First-principles data

Task: estimate the r2SCAN+rVV10 result for NbBiLi2O6 in R3 ((10-10)-plane biaxial strain: +2%).
Answer: computed minimum vertical band gap 1.594 eV

Q: What does GGA-PBEsol give for PbTh in I41/amd?
A: The density of states within about 0.2 eV of the Fermi energy is 0.989 states/eV per atom and the average electron speed at the Fermi level is 3.866 10⁵ m/s.

Q: What does HSEsol give for NbScCa2O6 in P4/mmm (under 1.5 GPa)?
A: The computed band-gap energy is 2.59 eV.

In experiments on NaTiO2 (R-3m), a = 3.045, c = 16.262 Å (295 K, powder diffraction).
Task: estimate the GGA-PBEsol result for O3-NaTiO2 in R-3m.
Answer: mass density 4.114 g/cm^3, mean NN distance 2.127 Å, cell parameter a 2.956 Å, cell parameter along the c axis 16.46 Å and average distance from the Ti site to its 6 nearest neighbors 2.058 Å

Task: estimate the PET-OMat-S (machine-learned potential) result for Nb4W3 in R-3m.
Answer: elastic tensor component C11 262.1 GPa, elastic tensor component C12 184.9 GPa, elastic tensor component C13 151.2 GPa, elastic tensor component C33 313.8 GPa and elastic tensor component C44 -0.72 GPa

Task: estimate the MACE-MPA-0 (machine-learned potential) result for potassium plumbate in Cmcm (remark: without LO-TO splitting).
Answer: highest-frequency Γ mode without LO–TO splitting 572 cm⁻¹

Task: estimate the DFT-LDA result for BiSbSTe2 in R3m.
Answer: bulk elastic modulus 51 GPa

Q: What does GGA-PBEsol give for VTiO3 in R-3?
A: The maximum atom-resolved spin moment is 1.817 Bohr magnetons.

Task: estimate the DFT-LDA result for Al3Ga3N2P4 in Cm ((010)-plane biaxial strain: +0.8%).
Answer: maximum distance from P to its first-shell neighbors 2.446 Å and strain component in the direction normal to (010) -0.542 %

Task: estimate the HSE06 hybrid DFT result for Janus SnSSe ((0001)-plane biaxial strain: +0.5%).
Answer: computed minimum vertical band gap 1.713 eV

Q: What does GGA-PBE give for Al2PtRh in P4/mmm?
A: The density of states within about 0.2 eV of the Fermi energy is 0.399 states/eV per atom and the average electron speed at the Fermi level is 5.921 10⁵ m/s.

Task: estimate the HSE06 hybrid DFT result for SnTi2Pb3O9 in P4mm.
Answer: computed band-gap energy 2.89 eV

Q: What does PBEsol+D3(BJ) give for a nanosheet of tin disulfide (both in-plane lattice constants changed by +1.5%)?
A: The ionization energy is 6.77 eV.

Q: What does GGA-PBEsol give for AlGa2Sb3 in I-4m2?
A: The computed minimum vertical band gap is 0.360 eV.

Experimentally, Fe2Y (Fd-3m) has a saturation moment per atom of 0.9333 μB.
Q: What does GGA-PBE give for C15 Fe2Y?
A: The magnetization M is 1.05 μB per atom.

Task: estimate the GGA-PBEsol result for ordered GaP0.4As0.6 in R3m ((0001)-plane biaxial strain: -1.5%).
Answer: atomic volume 21.1 Å³/atom

Q: What does PET-OMat-S (machine-learned potential) give for ordered Rh2P0.5As0.5 in R-3m?
A: The atomic volume is 15.0 Å³/atom.

Q: What does PBE+D3 give for ordered Ge0.9Si0.1 in R3m ((0001)-plane biaxial strain: -3.6%)?
A: The computed band-gap energy is 0.00 eV.

Task: estimate the r2SCAN meta-GGA result for CuScKO3 in Imm2.
Answer: computed band-gap energy 0.00 eV

Q: What does GGA-PBEsol give for MoW2TaSe8 in P3m1?
A: The density of states within about 0.4 eV of the Fermi energy is 0.200 states/eV per atom.

Q: What does GGA-PBEsol give for a sheet of WMoSe4 (+1.2% biaxial strain in its plane)?
A: The computed minimum vertical band gap is 1.469 eV.

Q: What does PET-OMat-S (machine-learned potential) give for Mg2LiNaF6 in Amm2?
A: The atomic volume is 11.0 Å³/atom.

Task: estimate the GGA-PBE result for GaLiK4F8 in C2/m.
Answer: average distance from the Ga site to its 6 nearest neighbors 1.933 Å

Q: What does GGA-PBEsol give for PbGe3Se8 in Cmmm (keeping the PbSn3Se8 lattice)?
A: The mean NN distance is 2.629 Å and the average distance from the Ge site to its 6 nearest neighbors is 2.664 Å.